{"formula": "tetragonal BaAg2SiSe4", "sg": "I-42m", "case": "+1.5% (001) biaxial strain", "xc": "PET-OMAD-S (machine-learned potential)", "volume [A^3/atom]": 25}
{"formula": "monoclinic Hg2Pb2AsP2Sb", "sg": "C2", "case": "cell parameters taken from Cd2Pb2AsP2Sb", "xc": "PET-MAD-S 1.6 (machine-learned potential)", "remark": "without LO-TO splitting", "highest-frequency Γ mode without LO–TO splitting [cm⁻¹]": 270}
{"formula": "BaSrAuSb", "sg": "F-43m", "xc": "PBEsol", "remark": "doubtful", "ε(0)": 35}
{"formula": "tetragonal MgCdSi2As4", "sg": "I-4", "case": "uniaxial [110] strain of -1.2%", "xc": "HSE06", "calculated bandgap energy [eV]": 1.9}
{"formula": "monoclinic Ag2HgSiSe3Te", "sg": "Cm", "xc": "PET-OMat-S (machine-learned potential)", "lowest ω_opt(Γ) (< 0 if imaginary) [cm⁻¹]": 22.03}
{"formula": "HfSn3O8", "sg": "P-4m2", "case": "-1.5% uniaxial strain along [001], other dimensions held", "xc": "PBEsol", "remark": "without LO-TO splitting", "highest-frequency Γ mode without LO–TO splitting [cm⁻¹]": 748}
{"formula": "hexagonal ordered Si0.5Ge0.5", "sg": "P-6m2", "case": "shear strain of +1.2% between the [0001] and [11-20] directions", "xc": "DD-r²SCANH", "calculated smallest valence-to-conduction band gap at the same k-point [eV]": 1.295}
{"formula": "hexagonal ReNi5 intermetallic", "sg": "P-62m", "xc": "HSE06", "bulk modulus [GPa]": 259}
{"formula": "monoclinic ordered ZnS0.25Te0.75", "sg": "Cm", "xc": "HSE06", "calculated smallest valence-to-conduction band gap at the same k-point [eV]": 1.718, "hole effective mass (harmonic mean over directions) [mₑ]": 0.268}
{"formula": "NaLuO2", "sg": "R3m", "case": "on the lattice of NaScO2", "xc": "B3PW91", "calculated smallest valence-to-conduction band gap at the same k-point [eV]": 6.412}
{"formula": "Na3TaSSe3", "sg": "R3m", "case": "on the lattice of Ag3TaSSe3", "xc": "HLE16", "calculated bandgap energy [eV]": 2.5}
{"formula": "Li2SrPbAs2", "sg": "P-3m1", "xc": "r2SCAN", "electron band mass [mₑ]": 0.21}
{"formula": "tetragonal Ga7NAs6", "sg": "I-4m2", "xc": "r2SCAN", "volume [A^3/atom]": 21}
{"formula": "AuGe2SiP4", "sg": "Fmm2", "xc": "SevenNet-0 (machine-learned potential)", "remark": "doubtful: the cell is unstable against strain in DFT", "bulk modulus [GPa]": 58}
{"formula": "rhombohedral ZrCu3NiGa intermetallic", "sg": "R3m", "xc": "r²SCAN+rVV10", "E_form [eV/atom]": -0.3}
{"formula": "monoclinic Ta2CuAgAl2 intermetallic", "sg": "C2/m", "xc": "HSEsol", "density of states within about 0.4 eV of the Fermi energy [states/eV per atom]": 0.392, "energy relative to the composition-weighted average of TaCuAl and TaAgAl in their Imma forms [meV/atom]": 5.068}
{"formula": "HfCu2Zn", "sg": "P4/mmm", "xc": "PBEsol", "elastic stiffness constant C33 [GPa]": 149.8, "elastic stiffness constant C44 [GPa]": 66.42, "free-carrier plasma energy averaged over all directions [eV]": 6.011, "Drude ħω_p (ab-plane component) [eV]": 5.397, "c-axis Drude plasma frequency [eV]": 7.080, "directionally averaged resistivity–mean free path product [10⁻¹⁶ Ω m²]": 7.311}
{"formula": "tetragonal MgIr2Al3 intermetallic", "sg": "P4/mmm", "xc": "LDA", "volume [A^3/atom]": 15}
{"formula": "trigonal magnesium cadmium oxide (Mg2CdO3)", "sg": "P-3m1", "case": "-1.6% (10-10) biaxial strain", "xc": "PET-MAD-S 1.6 (machine-learned potential)", "strain energy per atom [meV/atom]": 5.559, "average in-plane stress (σ_xx + σ_yy)/2 (tensile > 0) [GPa]": -5.382}
{"formula": "trigonal lithium rhodium selenide (LiRhSe2)", "sg": "P-3m1", "xc": "PBEsol on HSE06 bands+SOC", "mean mobility of electrons over crystal directions at 300 K [cm2/V·s]": 84.72, "basal-plane electron mobility at 300 K [cm2/V·s]": 91.64, "μ_n (∥ c, T = 300 K) [cm2/V·s]": 70.87, "300 K hole mobility μ_p, avg. over crystal directions [cm2/V·s]": 56.65, "hole drift mobility μ_p (⊥ c, T = 300 K) [cm2/V·s]": 55.25, "c-axis μ_p at 300 K [cm2/V·s]": 59.45}
{"formula": "pyrite-type RuS2", "xc": "r2SCAN", "Hill shear modulus [GPa]": 131.8, "aggregate Young's modulus Y (VRH) [GPa]": 318.6, "elastic stiffness constant C11 [GPa]": 430.2, "elastic stiffness constant C12 [GPa]": 58.74, "elastic stiffness constant C44 [GPa]": 104.4}
{"formula": "rhombohedral scandium yttrium aluminum nitride (Sc3Y2Al2N7)", "sg": "R-3m", "xc": "r2SCAN", "volume [A^3/atom]": 11}
{"formula": "tetragonal BaPt2Zn2 intermetallic", "sg": "I4/mmm", "case": "at 1 GPa", "xc": "HSE06", "lowest ω_opt(Γ) (< 0 if imaginary) [cm⁻¹]": 63.94}
{"formula": "L12 Ni3Fe", "case": "+1.2% (001) biaxial strain", "xc": "HSE06", "calculated bandgap energy [eV]": 0.0}
{"formula": "YAg2GaSi", "sg": "Cmcm", "xc": "r2SCAN", "calculated bandgap energy [eV]": 0.0}
{"formula": "hexagonal TaNb3C2N2", "sg": "P-6m2", "xc": "PBEsol", "bulk modulus [GPa]": 330}
{"formula": "cubic rubidium barium mercury arsenide (RbBaHgAs)", "sg": "F-43m", "xc": "r2SCAN", "hole effective mass (harmonic mean over directions) [mₑ]": 0.410}
{"formula": "tetragonal GaAl2BN4", "sg": "I-42m", "xc": "PBEsol", "remark": "without LO-TO splitting", "highest-frequency Γ mode without LO–TO splitting [cm⁻¹]": 809}
{"formula": "trigonal cesium zirconium chloride (Cs2ZrCl6)", "sg": "P-3m1", "case": "+1.5% strain along the [1-100] axis, no transverse cell relaxation", "xc": "HSE12+SOC", "calculated bandgap energy [eV]": 5.5, "experiment": "Cs2ZrCl6 (Fm-3m): optical gap 4.77 eV (nanostructure, UV-visible absorption onset)"}
{"formula": "trigonal ZrMoS2Te2", "sg": "P3m1", "xc": "r²SCAN+rVV10", "lowest ω_opt(Γ) (< 0 if imaginary) [cm⁻¹]": 23.03}
{"formula": "orthorhombic LaCN2F", "sg": "Cmcm", "xc": "r2SCAN", "E_form [eV/atom]": -2.0}
{"formula": "tetragonal barium gallium aluminum telluride (BaGaAlTe4)", "sg": "P4/nbm", "xc": "PET-OMat-S+D3(BJ) (machine-learned potential)", "lowest ω_opt(Γ) (< 0 if imaginary) [cm⁻¹]": 22.01}